Calculated properties

With HSE06 hybrid DFT, we obtain for monoclinic GeTeS (P21/c) a computed band gap of 1.55 eV. Calculations on the (321) surface plane of orthorhombic W2Mo3Si3 (Ibam) with r2SCAN meta-GGA yield a surface energy of 2.57 J/m2. With r2SCAN+rVV10, we obtain for beta-NaFeO2-type zinc germanium nitride a computed least direct gap of 2.30 eV. Experiment gives ZnGeN2 (Pna21) a band gap of 3.42 eV (powder). Calculations on LaTa7O19 (P-6c2) with Boltzmann equation in r2SCAN yield a share of the lattice thermal conductivity that is tunnelling between modes at 300 K by the Boltzmann equation in r2SCAN of 35.79 % and a mean width of the phonons, as a share of their frequency, at 300 K by the Boltzmann equation in r2SCAN of 6.76 %. Calculations on LiAgO (I4/mmm) with TASK yield a computed excess of the least direct gap over the band gap in TASK of 0.54 eV. Calculations on orthorhombic Mn4RuAl5 (Pmmm) with r2SCAN+DMFT at 600 K with a fixed double counting yield a resistivity's change with a tenth of the assumed scattering rate of 10 %, a paramagnet's power factor at 600 K by DMFT of 0.8 μW/(cm K²) and a paramagnet's electronic thermal conductivity at 600 K by DMFT of 9.8 W/(m K). Calculations on tetragonal MnNi6Ge (P4/mmm) with r2SCAN, from the Fermi surface yield a mean plasma frequency of 4.61 eV. Calculations on orthorhombic Ca3ZnGe3 (Imm2) with r2SCAN meta-GGA yield a density of 4.03 g/cm³, an energy above competing phases of 41 meV/atom, a cohesive energy of 3.43 eV/atom and a states at Fermi level of 0.28 per eV per atom. With r2SCAN+rVV10, we obtain for orthorhombic Sr2Pd (Pnma) a density of 4.87 g/cm³, an energy above competing phases of 47 meV/atom, a cohesive energy of 3.17 eV/atom and a states at Fermi level of 0.36 per eV per atom. With HSE06 hybrid DFT, we obtain for orthorhombic SmInS3 (Pmc21) (remark: 4f levels left out) a computed least direct gap of 2.36 eV and a computed band gap with spin-orbit coupling of 2.21 eV. With r2SCAN+rVV10, we obtain for Li2SrSiTe4 (I-42m) a lattice thermal conductivity in its best direction at 300 K by the Boltzmann equation in r2SCAN of 1.57 W/(m K). With r2SCAN meta-GGA, we obtain for cubic dysprosium stannate (Fd-3m) (temperature: 300) a lattice thermal conductivity along c at 300 K by the Boltzmann equation in r2SCAN of 3.41 W/(m K).